Computed values

Formula & Symmetry & Theory & V/N [Å³/atom] & measured \\
\hline
Zn$_{2}$CuRu & Fm$\bar{3}$m, cubic & DFT-r2SCAN & 13 & - \\
Ni2Mn3O8 & C2/m & r2SCAN+U & 10 & - \\
Mn$_{2}$Sr$_{2}$O$_{5}$ & Cmcm, orthorhombic & r2SCAN+U & 13 & Mn2Sr2O5 (Pbam): volume 12.58 Å³/atom (diffraction) \\
Ni$_{3}$Sr$_{5}$O$_{12}$ & P$\bar{1}$, triclinic & r2SCAN+U & 13 & - \\
HfCaF$_{6}$ & Cmcm, orthorhombic & DFT-r2SCAN & 21 & - \\
CeRu4B4 & P42/nmc & DFT-r2SCAN & 12 & - \\
PtRb$_{2}$F$_{6}$ & P$\bar{3}$m1, trigonal & DFT-r2SCAN & 16 & - \\
CuHf2PS6 & R3 & r2SCAN+rVV10 & 21 & - \\
BaH2 & Fm-3m & DFT-r2SCAN & 21 & BaH2 (Pnma): volume 18.54 Å³/atom (diffraction) \\
Hf$_{2}$CuNaSe$_{5}$ & Cmcm, orthorhombic & DFT-HSE06 & 24 & volume 23.10 Å³/atom (diffraction) \\
Ni4Au2Si7 & C2/m & DFT-r2SCAN & 14 & - \\
Ni$_{2}$YbSm$_{4}$B$_{6}$ & R$\bar{3}$m, rhombohedral & DFT-r2SCAN & 16 & - \\